First-principles data

| formula | symmetry | system | functional | remark | top optical phonon [cm⁻¹] | measured |
|---|---|---|---|---|---|---|
| orthorhombic Cu3Mo | Pmmm | - | HSE06 hybrid DFT | without LO-TO splitting | 242 | - |
| orthorhombic ordered Ge0.5Si4.5C | Pmm2 | +2.4% strain applied along the [100] axis | GGA-PBEsol | without LO-TO splitting | 594 | - |
| trigonal Zr3S5Te | P3m1 | +1.5% strain applied along the [11-20] axis | r²SCAN+D3(BJ) | without LO-TO splitting | 338 | - |
| hexagonal diamond Si | P63/mmc | +3% [1-100]/[0001] shear strain | r2SCAN meta-GGA | without LO-TO splitting | 514 | unstrained Si (4-layer polytype, P63/mmc): highest zone-centre phonon 516 cm⁻¹ (powder, Raman at room temperature) |
| Cd3Zn2Te5 | R3m | +3% uniaxial strain along [11-20] | HSE06 hybrid DFT | without LO-TO splitting | 184 | - |
| rhombohedral AlHgPSe | R3m | - | r2SCAN meta-GGA | without LO-TO splitting | 408 | - |
| rhombohedral Pb2ScNaO6 | R3 | biaxially strained by +0.5% in the (10-10) plane | r2SCAN meta-GGA | without LO-TO splitting | 584 | - |
| tetragonal AlIr2Sr2Si | P4mm | -4.5% equibiaxial strain in (001), other strain components zero | GGA-PBEsol | without LO-TO splitting | 397 | - |
| rhombohedral B4PAs2Sb | R3m | - | SevenNet-l3i5 (machine-learned potential) | without LO-TO splitting | 724 | - |
| In5NP3As | Imm2 | - | GGA-PBEsol | without LO-TO splitting | 389 | - |
| cubic InFe2Nb | Fm-3m | biaxially strained by -1% in the (110) plane | GGA-PBEsol | without LO-TO splitting | 264 | - |
| tetragonal AuLaOS | P4/nmm | - | PET-OMAD-S (machine-learned potential) | without LO-TO splitting | 397 | - |
| tetragonal AlNi6Si | P4/mmm | - | GGA-PBEsol | without LO-TO splitting | 342 | - |
| rhombohedral ordered In0.5Ga0.5YN2 | R3m | - | r2SCAN meta-GGA | without LO-TO splitting | 662 | - |
| Pd5AuAg2 | P2/m | - | HSE06 hybrid DFT | without LO-TO splitting | 201 | - |
| hexagonal ZnTe | P6422 | +4.5% [0001]/[1-100] shear strain | GGA-PBEsol | without LO-TO splitting | 205 | unstrained ZnTe (F-43m): highest zone-centre phonon 176.8 cm⁻¹ (inelastic neutron scattering at room temperature) |